First-principles data

BEEF-vdW run on Mn4RhCo3(100) slab in No. 139, slab thickness = 4.0 Å finished: calculated E_gap = 0.00 eV
LDA run on Pt8Al in I4/mmm, (100) surface, 12.4 Å film finished: electron work function = 5.26 eV
PBEsol run on Zn6Se4TeS in C222 finished: density = 5.289 g/cm^3, avg. NN distance rNN = 2.413 Å, lattice parameter a = 5.669 Å, unit cell dimension b = 16.98 Å, c lattice constant = 5.663 Å, mean separation ⟨d⟩ between tellurium and its 4 closest neighbors = 2.583 Å
SOGGA run on Zr4Se3S in No. 107 finished: DOS near EF (about ±0.4 eV) = 0.584 states/eV per atom
HSE06 run on Sr6Au9Ag3Al10Cd2 in No. 3, close dopant pair (remark: doubtful: it includes the strain energy of another functional's geometry) finished: E(pair) − E(isolated defects) = 0.068 eV
r2SCAN run on Sb4STe5, As substituting for Te (site 3 of 3) in a sheet, 1 in 10 finished: electron work function = 5.05 eV
HSE06 run on hexagonal BN, gallium-on-boron substitution, 5.56% Ga doping finished: calculated largest Eg near the Fermi energy = 4.864 eV, calculated ε(lowest unoccupied) − ε(highest occupied) = 4.864 eV; vs lab value: undoped BN (hexagonal, P63/mmc): band gap 6.4 eV (approximate)
SCAN run on LaRhGa4SiGe in No. 99 finished: DOS near EF (about ±0.4 eV) = 0.323 states/eV per atom
r2SCAN+D3(BJ) run on As3S2 in No. 12 (remark: doubtful: the cells may differ in a second way, such as a distortion that only some of them made, so their differences needn't come from the stated change) finished: DOS near EF (about ±0.4 eV) = 0.444 states/eV per atom
r2SCAN+rVV10 run on Ti2GaN in P63/mmc, Hg substituting for Ga, 1 in 8 finished: DOS near EF (about ±0.4 eV) = 0.417 states/eV per atom
PBEsol run on Ba6Au3As2P in Immm finished: bulk modulus = 42 GPa
SevenNet-l3i5 (machine-learned potential) run on SrMnRhGe2 in I-4m2 finished: bulk modulus = 54 GPa
r2SCAN run on Ir5Pt(110) slab in No. 123, slab thickness = 5.8 Å finished: DOS near EF (about ±0.2 eV) = 1.296 states/eV per atom
optB88-vdW run on SnSi7C8 in No. 25 (remark: doubtful: it includes the strain energy of another functional's geometry) finished: enthalpy of formation = -0.14 eV atom⁻¹
OFR2 run on La2Au7Al3 in P2/m, Si substituting for Al (next to 2 Al and 6 Au), 1 in 6 (remark: doubtful: it includes the strain energy of another functional's geometry) finished: energy of substitution = 0.68 eV
r2SCAN+rVV10 run on anti-CdI2-type Ti2O in No. 164, fluorine-on-oxygen substitution, 1/9 substitution finished: DOS near EF (about ±0.4 eV) = 0.402 states/eV per atom
LDA run on InB2P2As(11-20) slab in No. 156, slab thickness = 7.0 Å (remark: doubtful: it includes the strain energy of another functional's geometry) finished: E_surf = 0.64 J m-2
EAM (force field) run on Pt2NiCuAl6 in No. 156 finished: bulk modulus = 87 GPa
LDA run on CrIrAl2(110) slab in No. 225, slab thickness = 4.2 Å (remark: doubtful: it includes the strain energy of another functional's geometry) finished: E_surf = 2.36 J m-2
r2SCAN run on ZrAg4(110) slab in No. 87, slab thickness = 13.9 Å finished: avg. NN distance rNN = 2.890 Å, geometric slab thickness excluding atomic radii = 13.01 Å, shortest interatomic distance = 2.872 Å
HSE06 run on Mg2Pt9Ag in No. 123, lithium-on-magnesium substitution, 1/4 substitution finished: DOS near EF (about ±0.4 eV) = 0.597 states/eV per atom
r2SCAN run on CsCO3 in No. 167, neutral oxygen vacancy, supercell size: 40 atoms finished: net spin magnetic moment per cell = 6 Bohr magnetons, maximum atom-resolved spin moment = 0.251 Bohr magnetons
r2SCAN+rVV10 run on Ge2SeTe in No. 26 finished: enthalpy of formation = -0.10 eV atom⁻¹
PET-OMat-S+D3(BJ) (machine-learned potential) run on Cd3SeTe2 in No. 8, neutral cadmium vacancy (site 4 of 6), pure-element reservoirs, 36-atom supercell finished: energy of formation = 2.27 eV
BEEF-vdW run on Ti2MnPt2PdAl2 in No. 115, neutral aluminum vacancy, pure-element reservoirs, 32-atom supercell (remark: doubtful: it includes the strain energy of another functional's geometry) finished: energy of formation = 2.32 eV
r2SCAN run on TiCu2Ag2Al in No. 38 finished: density = 7.909 g/cm^3, avg. NN distance rNN = 2.617 Å, lattice parameter a = 4.464 Å, unit cell dimension b = 4.476 Å, c lattice constant = 8.778 Å, mean separation ⟨d⟩ between copper and its 14 closest neighbors = 2.837 Å
MS1 run on SrAuZn2Sn in No. 107, neutral gold vacancy, pure-element reservoirs, 25-atom supercell (remark: doubtful: it includes the strain energy of another functional's geometry) finished: energy of formation = 1.73 eV
r2SCAN+SOC run on MgPd2Cu in No. 123, neutral palladium vacancy, pure-element reservoirs, 32-atom supercell (remark: doubtful: it includes the strain energy of another functional's geometry) finished: energy of formation = 1.53 eV
r2SCAN run on Y5AgIn4(110) slab in No. 123, slab thickness = 10.0 Å finished: E_surf = 0.95 J m-2
r2SCAN run on HfMnIrRh in F-43m finished: DOS near EF (about ±0.4 eV) = 0.320 states/eV per atom, spin polarisation near the Fermi level = 20.12 %, maximum atom-resolved spin moment = 4.163 Bohr magnetons
LDA run on Sn2SeSTe2 in No. 6 (remark: doubtful: it includes the strain energy of another functional's geometry) finished: energy relative to the composition-weighted average of SnSTe and SnSeTe in their P21/m forms = 1.881 meV atom⁻¹
HSE06 run on eulytite (Bi4Si3O12), vanadium-on-bismuth substitution, 1/8 substitution (remark: doubtful) finished: calculated largest Eg near the Fermi energy = 3.256 eV; vs lab value: undoped Bi4Si3O12 (I-43d): optical gap 4.35 eV (single crystal, transmission cut-off wavelength)